Simulation summary

Ni2OCl2 in I41/amd by r2SCAN meta-GGA => volume per atom 16.3 Å3/atom
dhcp Co in P63/mmc by DFT (PBEsol) => volume per atom 10.4 Å3/atom [observed: Co (Fm-3m): volume = 11.13 Å³/atom (291 K, diffraction)]
MnPd8 in I4/mmm, spin-unpolarized by HSE06 hybrid DFT => volume per atom 14.6 Å3/atom
Ti4WN5 in I4/mmm by MACE-MPA-0 (machine-learned potential) => volume per atom 9.7 Å3/atom
Al in Pa-3 by PET-OMAD-S (machine-learned potential) => volume per atom 16.9 Å3/atom [observed: Al (Fm-3m): volume = 16.41 Å³/atom (diffraction)]
SnTe2 in P63mc, under biaxial strain of -2% in the (0001) plane by rev-vdW-DF2 (remark: doubtful: it relaxed to a cell whose proportions differ from the given one's by over 8%) => volume per atom 30.9 Å3/atom
SrTe3 in P-421m by DFT-LDA => volume per atom 30.4 Å3/atom
Ge3S5Te in P3m1 by rev-vdW-DF2 => volume per atom 20.9 Å3/atom